1. AgNi$_{5}$Te$_{8}$ (space group #119), neutral missing Te atom (VTe) (next to 1 Ag and 3 Ni), 28-atom cell, from the pure elements: DFT (LDA) (remark: doubtful: it includes the strain energy of another functional's geometry) defect formation enthalpy ΔH$_{f}$ 1.66 eV
2. Zr$_{12}$PdIn$_{3}$ (space group #123): DFT-PBEsol bulk modulus K 108 GPa
3. La4Al3Ga (space group C2/m): DFT-r2SCAN E$_{f}$ -0.50 eV per atom
4. Ag2SnSe3 (space group Cmc21), (010) surface, 3.7 Å film: DFT-HSE06 surface energy 0.20 J m⁻²
5. Sr$_{2}$CaI$_{6}$, neutral missing Ca atom (VCa) in a sheet, 45-atom cell: DFT (LDA) calculated largest E$_{g}$ near the Fermi energy 3.359 eV, calculated HOMO-LUMO energy gap ΔE$_{HL}$ 0.406 eV
6. FeSi-type RuSi: rSCAN calculated largest E$_{g}$ near the Fermi energy 0.294 eV, calculated HOMO-LUMO energy gap ΔE$_{HL}$ 0.294 eV [measured: band gap 0.31 eV (activated resistivity)]
7. NbSn$_{2}$ (space group #139), (001) surface plane, 4.6 Å film: r²SCAN+D3(BJ)-ATM vacuum work function 4.26 eV
8. Ni$_{7}$Cu$_{2}$ (space group #162), (11-20) surface plane, 4.3 Å film: DFT-PBEsol vacuum work function 4.91 eV
9. YGe2TaO8 (space group I-4m2), S substituting for O (site 1 of 2), 3.12% S: DFT-PBEsol energy at which optical absorption first reaches 10 per micrometre 3.930 eV, reflectance R at λ = 589 nm 15.61 %, index of refraction n for 589 nm light 2.306, k (589 nm) 0.000, index of refraction n for 193 nm light 2.326, k (193 nm) 1.053
10. MnPdAl2 (space group P4/mmm), neutral Mn-on-Pd antisite, 32-atom cell: DFT-r2SCAN mean density of states in a window of roughly ±0.4 eV centred on E$_{F}$ 0.405 states/eV per atom, spin polarization near E$_{F}$ -4.36 %, net μ$_{spin}$ per cell 27.42 μB, largest on-site spin moment 3.636 μB
11. Sr$_{3}$Pd$_{3}$GaSn$_{2}$ (space group #38): mBEEF (remark: doubtful) mean density of states in a window of roughly ±0.4 eV centred on E$_{F}$ 0.424 states/eV per atom
12. NiCu (space group #166), (10-11) surface plane, 8.5 Å film: DFT-r2SCAN mean density of states in a window of roughly ±0.2 eV centred on E$_{F}$ 0.743 states/eV per atom, spin polarization near E$_{F}$ -56.23 %, largest on-site spin moment 0.852 μB
13. ordered HfSSe$_{0.5}$Te$_{0.5}$ (space group #1), neutral missing Se atom (VSe) (site 2 of 2), 24-atom cell: r²SCAN+D3(BJ) mean density of states in a window of roughly ±0.4 eV centred on E$_{F}$ 0.327 states/eV per atom
14. MgNi (space group #194), neutral Mg on the Ni site (MgNi), 36-atom cell, Ni-rich: DFT-r2SCAN defect formation enthalpy ΔH$_{f}$ 0.89 eV
15. In4GaAl3Sb8 (space group R3m): DFT-r2SCAN a 8.990 Å, c 22.06 Å
16. ordered In$_{0.25}$Ga$_{0.75}$P$_{0.75}$Sb$_{0.25}$ (space group #156): DFT-HSE06 calculated largest E$_{g}$ near the Fermi energy 0.393 eV, calculated HOMO-LUMO energy gap ΔE$_{HL}$ 0.393 eV
17. Ag$_{2}$HfCl$_{6}$ (space group #162): r²SCAN+D3(BJ) (remark: doubtful) m$_{e}$* 0.99 m_e
18. U$_{2}$O$_{2}$Te (space group #139), (101) surface plane, 7.4 Å film: DFT-r2SCAN (remark: doubtful: it includes the strain energy of another functional's geometry) surface energy 0.83 J m⁻²
19. TiMnCoPt (space group F-43m), Nb substituting for Ti, 1 in 8: PET-OMat-S (machine-learned potential) substitution energy 1.07 eV
20. Mn3Fe2Co (space group Cmm2): DFT-HSE06 (remark: doubtful: it includes the strain energy of another functional's geometry) E$_{f}$ 0.68 eV per atom
21. SrNiAl$_{2}$ (space group #160), Ag-on-Ni substitution (AgNi), 25% Ag: MS-PBEl mean density of states in a window of roughly ±0.4 eV centred on E$_{F}$ 0.538 states/eV per atom
22. Sr6In2NF (space group Fm-3m), Ga substituting for In, 1 in 8: PET-OMat-S (machine-learned potential) substitution energy 0.38 eV
23. Hf$_{2}$MoC$_{2}$N (space group #44): DFT-HSE06 calculated electronic band gap 0.00 eV
24. ordered Cd$_{0.875}$Zn$_{0.125}$Se$_{0.125}$Te$_{0.875}$ (space group #8), P-on-Te substitution (PTe) (site 3 of 7), 1 in 21: DFT-HSE06 (remark: doubtful: it includes the strain energy of another functional's geometry) substitution energy 2.08 eV